Calculated properties

Compound; Space group; System; expt.; Functional; ΔEf [eV per atom]
InTi2O5; C2/m; -; -; revTPSS; -2.6
MgPo; R-3m; -; -; r2SCAN+rVV10; -0.7
orthorhombic B₄As₃P; Pmn2₁; -; -; r²SCAN; -0.2
monoclinic GaSbO₄; P2₁/c; -; -; r²SCAN; -1.8
CdGaAlSiAs4; P2221; -; -; r2SCANh; -0.4
hexagonal ZrN; P6₃/mmc; spin polarization neglected; ZrN (Fm-3m): formation enthalpy = -372 kJ/mol, or -1.928 eV/atom (298 K); r²SCAN; -2.0
tetragonal NbBa₂TlO₆; I4/m; -; -; HSE; -2.4
YCo3O6; C2/m; -; -; r²SCAN; -2.0
MgZnB24C4; Imm2; -; -; r²SCAN; -0.1
trigonal Bi₂Pb₂Te₃Se₂; P3̄m1; -; -; HSE06+D3; -0.4
orthorhombic Sn₂Ge₃PI; Fdd2; -; -; r²SCAN; 0.0
orthorhombic Nb₃CAs; Cmcm; -; -; GGA-PBEsol; -0.7
LuBr3; R-3c; -; -; r²SCAN; -2.0
rock salt YO; -; -; -; GGA-PBEsol; -2.9
monoclinic Ru₂ZrY₄N; C2/c; -; -; r²SCAN; -0.7
orthorhombic Ta₅TmB₁₂; Pmmm; -; -; r²SCAN; -0.7
orthorhombic WTaN₂; Pnma; -; -; r²SCAN; -0.8
orthorhombic Os₂O₂Br₅; Cmmm; -; -; r2SCAN+rVV10; -0.4
Y2Pt3Cu; R-3m; -; -; r²SCAN; -1.0
tetragonal NdTeCl; P4/nmm; -; -; HSE; -2.1
Hf2Ru3Sb2; R3m; -; -; optB86b-vdW; -0.6
tetragonal ordered Cs₁.₅Rb₀.₅PbSi; I4̄c2; -; -; HSE; -0.1
tetragonal CoZnS₂; P4̄m2; -; -; GGA-PBEsol; -0.5
trigonal CrNdTeO₆; P3̄1c; -; -; r2SCAN+U; -2.4